## trigonal InGa<sub>2</sub>Sb<sub>2</sub>Bi in No. 156
GGA-PBEsol results
a-axis length: 4.471 Å
cell parameter along the c axis: 10.96 Å
crystal density: 6.187 g/cm^3
average nearest-neighbor distance ⟨d<sub>NN</sub>⟩: 2.688 Å

## tetragonal ordered Sn<sub>0.5</sub>Ge<sub>0.5</sub>O in No. 129
rev-vdW-DF2 results
a-axis length: 3.730 Å
cell parameter along the c axis: 9.223 Å
crystal density: 5.782 g/cm^3
average nearest-neighbor distance ⟨d<sub>NN</sub>⟩: 2.165 Å

## orthorhombic BaAg<sub>2</sub>SnS<sub>4</sub> in No. 23, (001) biaxial strain, ε = +1%
r²SCAN results
a-axis length: 6.917 Å
b: 7.305 Å
cell parameter along the c axis: 8.115 Å
crystal density: 4.859 g/cm^3
average nearest-neighbor distance ⟨d<sub>NN</sub>⟩: 2.538 Å
shortest S nearest-neighbour distance: 2.410 Å
measured: BaAg2SnS4 (I222): a = 6.885, b = 7.122, c = 8.136 Å (single crystal, single-crystal X-ray diffraction, on the paper's own axes); unstrained BaAg2SnS4 (orthorhombic, I222): density 5.022 g/cm³ (X-ray density)

## monoclinic ScInSi<sub>2</sub>O<sub>7</sub> in No. 5
GGA-PBEsol results
a-axis length: 6.563 Å
b: 8.560 Å
cell parameter along the c axis: 4.709 Å
crystal density: 4.220 g/cm^3
average nearest-neighbor distance ⟨d<sub>NN</sub>⟩: 1.718 Å
cell angle beta (conventional cell): 102.7 °

## rhombohedral AlInO<sub>3</sub> in No. 167, (0001) biaxial strain, ε = -1%
GGA-PBE results
a-axis length: 5.178 Å
cell parameter along the c axis: 13.10 Å
crystal density: 6.218 g/cm^3
average nearest-neighbor distance ⟨d<sub>NN</sub>⟩: 1.952 Å
shortest Al nearest-neighbour distance: 1.920 Å
maximum first-shell bond length around aluminum: 1.920 Å

## triclinic ScInSiGeO<sub>7</sub> in No. 1
r²SCAN results
a-axis length: 4.825 Å
b: 5.456 Å
cell parameter along the c axis: 5.459 Å
crystal density: 4.576 g/cm^3
average nearest-neighbor distance ⟨d<sub>NN</sub>⟩: 1.753 Å
shortest Ge nearest-neighbour distance: 1.738 Å

## tetragonal Ag<sub>4</sub>FCl<sub>3</sub> in No. 123, (110) biaxial strain, ε = -0.5%
GGA-PBEsol results
a-axis length: 3.802 Å
cell parameter along the c axis: 10.39 Å
crystal density: 6.159 g/cm^3
average nearest-neighbor distance ⟨d<sub>NN</sub>⟩: 2.483 Å
shortest F nearest-neighbour distance: 2.365 Å
maximum first-shell bond length around fluorine: 2.365 Å

## SnNBr, free-standing 2D crystal
GGA-PBE results
a-axis length: 3.607 Å
b: 4.195 Å
average nearest-neighbor distance ⟨d<sub>NN</sub>⟩: 2.358 Å
thickness d from the bottommost to the topmost atom: 5.990 Å

## cubic BaHg in No. 221
GGA-PBE results
a-axis length: 4.211 Å
crystal density: 7.513 g/cm^3
average nearest-neighbor distance ⟨d<sub>NN</sub>⟩: 3.647 Å
shortest Hg nearest-neighbour distance: 3.647 Å
maximum first-shell bond length around mercury: 3.647 Å
measured: a = 4.133 Å (CsCl type)

## rutile titanium(IV) oxide in No. 136, (001) biaxial strain, ε = +0.5%
r²SCAN results
a-axis length: 4.620 Å
cell parameter along the c axis: 2.944 Å
crystal density: 4.221 g/cm^3
average nearest-neighbor distance ⟨d<sub>NN</sub>⟩: 1.948 Å
shortest O nearest-neighbour distance: 1.948 Å
maximum first-shell bond length around oxygen: 1.992 Å
measured: unstrained TiO2 (rutile, P42/mnm): a = 4.58 Å, density 4.24 g/cm³ (specific gravity of mineral)

## rhombohedral Li<sub>2</sub>TaNbO<sub>6</sub> in No. 148, (0001) biaxial strain, ε = +2%
GGA-PBE results
a-axis length: 5.313 Å
cell parameter along the c axis: 13.66 Å
crystal density: 5.724 g/cm^3
average nearest-neighbor distance ⟨d<sub>NN</sub>⟩: 2.016 Å
shortest Ta nearest-neighbour distance: 2.004 Å
maximum first-shell bond length around tantalum: 2.004 Å

## monoclinic Zr<sub>2</sub>TiNiSi<sub>4</sub> in No. 6
GGA-PBE results
a-axis length: 5.191 Å
b: 3.758 Å
cell parameter along the c axis: 6.458 Å
crystal density: 5.329 g/cm^3
average nearest-neighbor distance ⟨d<sub>NN</sub>⟩: 2.506 Å
cell angle beta (conventional cell): 96.93 °